{"formula": "NiFe", "sg": "P42/mmc", "case": "P42/mmc starting geometry", "xc": "r²SCAN", "average volume per atom [Å³/atom]": 11.2, "measured": "NiFe (P4/mmm): volume = 11.49 Å³/atom (diffraction)"}
{"formula": "beta-MgMoO4", "sg": "C2/m", "case": "+4.5% uniaxial strain along [100]", "xc": "r²SCAN", "conduction-band effective mass [m_e]": 3.22}
{"formula": "C18H12N4", "sg": "P-1", "case": "at 1 GPa", "xc": "DFT-LDA", "conduction-band effective mass [m_e]": 1.13}
{"formula": "BeCu2SiTeSe3", "sg": "P1", "case": "P1 site ordering, fraction of unlike pairs = 50%", "xc": "r²SCAN", "remark": "doubtful: it includes the strain energy of another functional's geometry", "total energy with respect to the P1 configuration with 67% unlike-atom pairs [meV/atom]": 113.5}